formula  space group  theory  SOC-corrected r2SCAN band gap [eV]  experiment
rhombohedral MgAg2SrCl6  R3, #146  r²SCAN+SOC  3.20  -
triclinic C22H28N4O6  P-1, #2  r²SCAN+SOC  3.35  -
rhombohedral Ga2TlLiCl8  R-3, #148  r²SCAN+SOC  5.07  -
monoclinic SnHgGeO5  C2/c, #15  r²SCAN+SOC  1.64  -
monoclinic CsC4O3SF9  P21, #4  r²SCAN+SOC  6.33  -
NaLi2VSe4  I-42m  r²SCAN+SOC  1.27  -
monoclinic C6H4BO2Cl  C2/c, #15  r²SCAN+SOC  3.78  -
La5C2Cl9  P-1  r²SCAN+SOC  1.85  -
TlYSe2  P63/mmc  r²SCAN+SOC  1.28  -
triclinic C16H12ClFN2  P-1, #2  r²SCAN+SOC  1.87  -
Rb2SiTe2Se  C2/m  r²SCAN+SOC  1.73  -
triclinic LiRb2PS4  P-1, #2  r²SCAN+SOC  3.33  -
monoclinic HgTlLiTe2  C2/m, #12  r²SCAN+SOC  0.93  -
triclinic C11H20N2O3  P1, #1  r²SCAN+SOC  5.24  -
Ba2CdAsP  Cmc21  r²SCAN+SOC  0.98  -
CaZn2N2  P-3m1  r²SCAN+SOC  1.12  band gap = 1.9 eV (crystalline CaZn2N2, powder, 300 K, optical absorption)
Cs3PaSe8  I-42m  r²SCAN+SOC  1.33  -
orthorhombic AlBa3O4F  Pnma, #62  r²SCAN+SOC  4.78  -
monoclinic potassium orthogermanate (K4GeO4)  P21/c, #14  r²SCAN+SOC  3.51  -
orthorhombic RhPtNaO4  Imma, #74  r²SCAN+SOC  1.50  -
Rb3Mg2SnBr9  P-3m1  r²SCAN+SOC  2.75  -
cubic RhCaLiH6  F-43m, #216  r²SCAN+SOC  3.34  -
rhombohedral Sr6CdZrB6O18  R-3, #148  r²SCAN+SOC  4.75  -
orthorhombic Mg6Ge2Si  Immm, #71  r²SCAN+SOC  0.38  -